{"formula": "Al₄NiCuIr₂", "sg": "C222", "xc": "TPSS", "remark": "doubtful: it includes the strain energy of another functional's geometry", "E_f [eV atom⁻¹]": -0.69}
{"formula": "KCsSe", "sg": "P4₂/mmc", "xc": "PET-OMat-S (machine-learned potential)", "lowest zone-center optical phonon frequency (negative if imaginary) [cm-1]": 41.30}
{"formula": "boron monosulfide (BS)", "sg": "P-3m1", "xc": "r²SCAN+D3(BJ)", "calculated band gap [eV]": 2.32, "experiment": "BS (rhombohedral layered r-BS, R-3m): band gap 3.1 eV (powder, 300 K, UV-visible absorption spectroscopy)"}
{"formula": "Na2BaP2", "sg": "I4/mmm", "xc": "PET-MAD-S 1.6 (machine-learned potential)", "C44 [GPa]": 32.11, "Hill-averaged Poisson ratio": 0.170, "longitudinal wave velocity of the polycrystalline aggregate [km/s]": 4.935, "S-wave velocity of the polycrystalline material [km/s]": 3.113, "Debye temperature (elastic) [K]": 350.4}